crystal & space group & system & method & remark & result & observed \\
\hline
ZrGeSi$_2$O$_8$ & Cmm2 & - & PBEsol & - & hole conductivity effective mass (directional harmonic mean) 1.700 mₑ & - \\
CdZn4O5 & R3m & - & SevenNet-0 (machine-learned potential) & - & min. optical phonon freq. at Γ (imag. as negative) 40.79 cm⁻¹ & - \\
Y$_2$Sc$_2$GaN$_5$ & I4/mmm & - & PBE & - & ρ$_{calc}$ 5.321 g cm⁻³; mean nearest-neighbour distance 2.179 Å; lattice constant a 3.345 Å; lattice parameter c 22.73 Å; average distance from the Ga site to its 2 nearest neighbors 2.052 Å & - \\
Co$_2$Ag$_2$AlAs & P3m1 & +4.5% uniaxial strain along [0001] & PBEsol & - & average DOS within approximately ±0.2 eV of the Fermi level 0.679 states/eV per atom; largest atomic spin magnetic moment 0.000 μ_B & - \\
rock-salt TiN & Fm-3m & -1% biaxial strain in the (110) plane & PBE & - & average volume per atom 9.5 A^3/atom & unstrained TiN (Fm-3m): volume = 9.51 Å³/atom (diffraction) \\
TiNi2Al & Fm-3m & - & r2SCAN & - & min. optical phonon freq. at Γ (imag. as negative) 116.5 cm⁻¹ & - \\
ordered Cd$_{0.5}$Zn$_{0.5}$WO$_4$ & P2 & +3% shear strain between [001] and [010] & HSE06@PBE & - & calculated band gap E$_g$ 4.71 eV & - \\
ordered HgSe$_{0.8}$Te$_{0.2}$ & I$\bar{4}$m2 & - & r2SCAN & - & lattice constant a 4.450 Å; lattice parameter c 31.13 Å; ρ$_{calc}$ 7.793 g cm⁻³; mean nearest-neighbour distance 2.703 Å; distance from tellurium to the closest atom in its first coordination shell 2.815 Å; maximum first-shell bond length around tellurium 2.815 Å & - \\
α-Ti & P63/mmc & +2.25% uniaxial strain along [0001] & PBE & - & min. optical phonon freq. at Γ (imag. as negative) 126.9 cm⁻¹ & - \\
CdTiO2S & P4/mmm & - & r2SCAN & - & average DOS within approximately ±0.2 eV of the Fermi level 0.089 states/eV per atom & - \\
Ca$_2$ZrSnO$_6$ & I4/m & on the lattice of Ca2ZrTiO6 & PBEsol0 & - & calculated E$_g$^dir 6.835 eV & - \\
Pb$_2$SbTaO$_6$ & Pmm2 & - & r2SCAN+rVV10 & doubtful: it includes the strain energy of another functional's geometry & formation energy from the elements -1.90 eV per atom & - \\
AuIn$_3$ & I4/mmm & - & PBEsol & - & average DOS within approximately ±0.2 eV of the Fermi level 0.413 states/eV per atom; mean magnitude of the group velocity on the Fermi surface 12.71 10⁵ m/s; structural energy difference relative to the C2/m form 60.42 meV atom⁻¹ & - \\
8H-SiC & P63mc & -0.75% biaxial strain in the (0001) plane & PBE+D3(BJ) & - & hole conductivity effective mass (directional harmonic mean) 0.735 mₑ & unstrained SiC (6H, P63mc): hole mass = 1 m_e \\
ordered Ge$_{0.25}$Si$_{0.75}$ & Pmc2$_1$ & +2.25% shear strain between [001] and [100] & GFN1-xTB (tight binding) & without LO-TO splitting & highest-frequency Γ mode without LO–TO splitting 436 cm⁻¹ & Ge0.25Si0.75 (diamond-type random alloy, Fd-3m): highest zone-centre phonon = 502 cm⁻¹ (film, 300 K, Raman scattering) \\
BiSb$_3$Te$_6$ & - & freestanding sheet, +0.5% biaxial strain in its plane & PBEsol & - & E$_{strained}$ − E$_{unstrained}$ 0.240 meV atom⁻¹; mean normal membrane stress (tension positive) 0.376 N/m & - \\